Computed values

At the DFT (PBEsol) level, Ba2TiTaO6 [P4/mmm] (-2% biaxial strain in the (100) plane) shows an average DOS within approximately ±0.2 eV of the Fermi level of 0.214 states/eV per atom. According to PBE+rVV10L, VSnSe4 (vanadium tin selenide) [#10] (uniaxial strain ∥ [010]: -3%) has a net spin moment of 0.00 μB per atom. According to DFT (PBEsol), zinc-blende GaSb ((001)-plane biaxial strain: +4.5%, cell clamped out of plane) has an average nearest-neighbor distance ⟨dNN⟩ of 2.726 angstrom, a d_min(Ga–first shell) of 2.726 angstrom and a longest Ga–X distance (X = first-shell neighbor) of 2.726 angstrom. As measured, unstrained GeBr4 (P21/c) has a volume of 34.68 Å³/atom (93 K, diffraction). At the DFT-LDA level, GeBr4 [#14] (biaxial ε∥ = +3%, (001) plane) shows an average volume per atom of 31.8 Å³ per atom. According to WC, MoSb2 (molybdenum antimonide) [#58] has a calculated energy band gap of 0.00 eV. According to DFT-LDA, Ca2BiTaO6 (calcium bismuth tantalum oxide) [#87] has a calculated energy band gap of 2.30 eV. At the EDIP (force field) level, 3C-SiC (uniaxial strain ∥ [001]: +1.2%) shows a frequency of the lowest Γ-point optical mode (negative values denote imaginary frequencies) of 1074 cm⁻¹. At the DFT (PBE) level, ordered In0.2Ga0.8As [#44] (biaxial ε∥ = +2%, (001) plane) shows an average volume per atom of 25.4 Å³ per atom. In experiments on Ir (Fm-3m), the volume is 14.15 Å³/atom (diffraction). At the MACE-MPA-0 (machine-learned potential) level, fcc Ir [Fm-3m] shows an average volume per atom of 14.3 Å³ per atom. According to DFT-LDA, ordered Zr2In0.5Al0.5C [#187] has a calculated energy band gap of 0.00 eV. When unstrained TiN (Fm-3m) is measured, the volume is 9.51 Å³/atom (diffraction). According to MEAM (force field), osbornite (TiN) (uniaxial strain ∥ [110]: +0.75%) has an average volume per atom of 9.6 Å³ per atom. According to DFT (PBEsol), Pb2SiN2Cl2 [#12] (pressure: 2 GPa) has a calculated energy band gap of 2.34 eV. At the PET-OMAD-S (machine-learned potential) level, ordered Ta0.8Nb0.2C [#12] shows a bulk modulus B of 301 GPa. At the optB88-vdW level, SnPtS4 (tin platinum sulfide) [#12] ((001)-plane biaxial strain: +3%, cell clamped out of plane) shows a calculated minimum direct band gap of 1.085 eV. In experiments on ZrO2 (Pca21), the volume is 11.28 Å³/atom (diffraction). At the MACE-MPA-0 (machine-learned potential) level, ZrO2 (zirconium oxide) [#29] shows an average volume per atom of 11.8 Å³ per atom. According to DFT (PBEsol), GaLu3O6 (gallium lutetium oxide) [#8] has an average volume per atom of 13.2 Å³ per atom. At the PET-MAD-S 1.6 (machine-learned potential) level, MgNi2P (magnesium nickel phosphide) [#62] (uniaxial strain ∥ [001]: +1%) shows an average volume per atom of 12.6 Å³ per atom. At the DFT (PBE) level, ordered Ga0.5Al0.5P [#8] shows a length of lattice vector a of 25.52 angstrom, a cell length b of 3.897 angstrom, a unit-cell parameter c of 6.738 angstrom, a mass per unit volume of 3.157 g cm⁻³, an average nearest-neighbor distance ⟨dNN⟩ of 2.382 angstrom and a β (conventional cell) of 94.97 degrees. According to r2SCAN meta-GGA, In2YAlN4 (indium yttrium aluminum nitride) [#6] has a me* of 0.17 mₑ. In the lab, NiF2 (P42/mnm) shows a band gap of 9.0 eV and an ordered moment of 2 μB (rutile, for Ni). At the HSE03 level, rutile NiF2 [#136] shows a calculated minimum direct band gap of 5.611 eV and a largest single-site spin moment (m_max) of 1.778 μ_B. At the PBE0@PBE level, SnBi2Sb2Te7 [#156] ((0001)-plane biaxial strain: +2.4%, cell clamped out of plane) (remark: doubtful: the step to a band edge, which was taken from another method's bands, may not hold here) shows a calculated minimum direct band gap of 0.780 eV. According to DFT (PBEsol), KLaFeTaO6 [P4mm] (remark: not the ground state) has an average volume per atom of 12.2 Å³ per atom. According to PET-OMat-S (machine-learned potential), Ge3SiC [#160] (-3% [0001] uniaxial strain, lateral dimensions fixed) has an energy relative to the unstrained structure of 10.80 meV atom⁻¹ and an applied uniaxial stress (σ > 0 for tension) of -6.393 GPa. At the PBEsol0 level, Mg2TiGeO6 [#146] (biaxial ε∥ = -2.4%, (10-10) plane) shows a calculated energy band gap of 5.63 eV.